Q: What does rigid-ion Morse (force field) give for orthorhombic SnSiO<sub>4</sub> (space group Pmmm)?
A: The mean atomic volume is 10.2 A^3/atom.

Task: estimate the mBEEF result for orthorhombic Nb<sub>2</sub>WGe<sub>6</sub> (space group C222).
Answer: mean atomic volume 15.4 A^3/atom

Task: estimate the HSE06 result for orthorhombic ScAuSnS<sub>4</sub> (space group Imma).
Answer: mean atomic volume 21.9 A^3/atom

Q: What does HSE06 give for monoclinic Cs<sub>2</sub>KRbTe<sub>2</sub>Se<sub>4</sub> (space group Cm)?
A: The mean atomic volume is 38.0 A^3/atom.

Q: What does PBEsol give for monoclinic HfTa<sub>3</sub>Pt<sub>4</sub>Si<sub>4</sub> (space group Pm)?
A: The mean atomic volume is 15.1 A^3/atom.

Task: estimate the PET-OMAD-S (machine-learned potential) result for rhombohedral YAg (space group R-3m).
Answer: mean atomic volume 23.0 A^3/atom
Experiment gives YAg (Pm-3m) a volume of 23.52 Å³/atom (diffraction).

Q: What does PET-OMat-S+D3(BJ) (machine-learned potential) give for Ti2Sn3S4Se6 (space group Cm)?
A: The mean atomic volume is 22.7 A^3/atom.

Task: estimate the r2SCAN+rVV10 result for orthorhombic FePd<sub>3</sub>Cu (space group Cmcm).
Answer: mean atomic volume 13.6 A^3/atom

Q: What does PBEsol give for rhombohedral Mo<sub>2</sub>C (space group R-3m)?
A: The mean atomic volume is 12.1 A^3/atom.

Task: estimate the HSE06+D3 result for orthorhombic Mo<sub>2</sub>S<sub>3</sub>Se (space group Pmc2<sub>1</sub>).
Answer: mean atomic volume 18.3 A^3/atom

Task: estimate the r2SCAN+D3(BJ) result for rhombohedral GeP (space group R-3m).
Answer: mean atomic volume 21.6 A^3/atom
In experiments on GeP (C2/m), the volume is 20.75 Å³/atom (90 K, diffraction).

Q: What does r²SCAN give for Hf2ZrSiC4 (space group P3m1)?
A: The mean atomic volume is 14.6 A^3/atom.

Q: What does r2SCAN+D3(BJ) give for monoclinic NbCl<sub>3</sub>Br (space group C2/m)?
A: The mean atomic volume is 25.6 A^3/atom.

Q: What does MACE-MPA-0 (machine-learned potential) give for monoclinic Pb<sub>5</sub>SnS<sub>6</sub> (space group P2/m)?
A: The mean atomic volume is 26.9 A^3/atom.

Q: What does MACE-MPA-0 (machine-learned potential) give for orthorhombic Co<sub>2</sub>RhNi<sub>2</sub>Al<sub>5</sub> (space group Amm2)?
A: The mean atomic volume is 12.2 A^3/atom.

Q: What does SCAN give for B2 FeSi?
A: The mean atomic volume is 10.0 A^3/atom.